DFT results

Within DFT (PBEsol), MgZn3W4O16 in P2 (remark: without LO-TO splitting) is found to have a highest optical phonon frequency at Γ of 888 cm-1.
HfTiGe4 in Amm2 (+2.4% biaxial strain in the (001) plane) was studied in DFT (PBEsol) (remark: without LO-TO splitting), where its highest optical phonon frequency at Γ equals 235 cm-1.
Y2BiO2 in I4/mmm (+2.4% biaxial strain parallel to (100), zero out-of-plane strain) was studied in hybrid DFT (HSE06) (remark: without LO-TO splitting), where its highest optical phonon frequency at Γ equals 521 cm-1.
ordered Al0.5Ga0.5F3 in R-3 was studied in DFT (r2SCAN) (remark: without LO-TO splitting), where its highest optical phonon frequency at Γ equals 681 cm-1.
BeZn3Se4 in I-42m was studied in DFT (PBEsol) (remark: without LO-TO splitting), where its highest optical phonon frequency at Γ equals 482 cm-1.
Within hybrid DFT (HSE06), NbIr2 in I4/mmm (remark: doubtful: it relaxed to a cell whose proportions differ from the given one's by over 8%; without LO-TO splitting) is found to have a highest optical phonon frequency at Γ of 193 cm-1.
Zr3N2 in R3m was studied in PET-MAD-S 1.6 (machine-learned potential) (remark: without LO-TO splitting), where its highest optical phonon frequency at Γ equals 566 cm-1.
Pb2ScNbO6 in P4/mmm was studied in MACE-MPA-0 (machine-learned potential) (remark: without LO-TO splitting), where its highest optical phonon frequency at Γ equals 715 cm-1.
InGaB2N3Sb in Cm was studied in MACE-MPA-0 (machine-learned potential) (remark: without LO-TO splitting), where its highest optical phonon frequency at Γ equals 1002 cm-1.
Within DFT (PBEsol), L12 Pd3Cu (remark: without LO-TO splitting) is found to have a highest optical phonon frequency at Γ of 238 cm-1.
Within hybrid DFT (HSE06), K2SnH6 in Fm-3m (remark: without LO-TO splitting) is found to have a highest optical phonon frequency at Γ of 1604 cm-1.
In experiments on unstrained As2Te3 (R-3m), the highest zone-centre phonon is 198.3 cm⁻¹ (powder, 295 K, Raman scattering). Within BEEF-vdW, rhombohedral arsenic tritelluride (-0.8% (0001) biaxial strain) (remark: without LO-TO splitting) is found to have a highest optical phonon frequency at Γ of 196 cm-1.
In the lab, ZrC (Fm-3m) shows a zone-centre TO phonon of 13 THz (zone-centre optical mode, TO and LO not distinguished). Within hybrid DFT (HSE06), cubic zirconium monocarbide (remark: without LO-TO splitting) is found to have a highest optical phonon frequency at Γ of 408 cm-1.
Within DFT (r2SCAN), BiSbO3 in Pna21 (+1.5% axial strain in the [100] direction) (remark: without LO-TO splitting) is found to have a highest optical phonon frequency at Γ of 668 cm-1.
Within SevenNet-l3i5 (machine-learned potential), MgFePt2 in P4/mmm (+1% biaxial strain parallel to (001), zero out-of-plane strain) (remark: doubtful: it relaxed to a cell whose proportions differ from the given one's by over 8%; without LO-TO splitting) is found to have a highest optical phonon frequency at Γ of 329 cm-1.
Within DFT (r2SCAN), B2 IrAl (+1.5% (110) biaxial strain) (remark: without LO-TO splitting) is found to have a highest optical phonon frequency at Γ of 301 cm-1.